First-principles data

We ran PET-OMat-S (machine-learned potential) on IrRhGe4 (space group P4/mmm) and found that its E_form is -0.28 eV/atom.
We ran r2SCAN on copper(II) molybdate-III (remark: not the ground state) and found that its E_form is -1.65 eV/atom. In the lab, it shows a formation enthalpy of -225 kcal/mol (298 K).
When U3Si (triuranium silicide) (space group I4/mmm, #139) (starting from orthorhombic Fmmm) is calculated with r2SCAN, the E_form is -0.26 eV/atom. When U3Si (I4/mcm) is measured, the formation enthalpy is -100 kJ/mol (fluorine bomb calorimetry).
When MnSi2 (manganese disilicide) (space group Fm-3m, #225) is calculated with SCAN, the E_form is -0.02 eV/atom.
When SiZr3SnO10 (space group R3m, #160) is calculated with PBEsol, the E_form is -2.75 eV/atom.
When Mg2ZrCu (space group I4/mmm, #139) is calculated with r2SCAN-L, the E_form is -0.09 eV/atom.
When IrAl2 (space group Fm-3m) is calculated with LDA, the E_form is -0.69 eV/atom.
When WHf2S4Se2 (space group P3m1, #156) is calculated with HSE06+D3(BJ) (remark: doubtful: it includes the strain energy of another functional's geometry), the E_form is -1.24 eV/atom.
When Cu2CdSiS2Te2 (space group C2, #5) is calculated with MS-PBEl, the E_form is -0.26 eV/atom.
When Pt3Ni3Cd2 (space group Pmmm) (spins ferromagnetic) is calculated with HSE06 (remark: doubtful: it includes the strain energy of another functional's geometry), the E_form is -0.26 eV/atom.
We ran HSE06 on As3NbO7 (space group C2221, #20) (remark: doubtful: it includes the strain energy of another functional's geometry) and found that its E_form is -1.48 eV/atom.
We ran PET-OMAD-S (machine-learned potential) on PbSn2CdTe4 (space group Pmm2, #25) and found that its E_form is -0.30 eV/atom.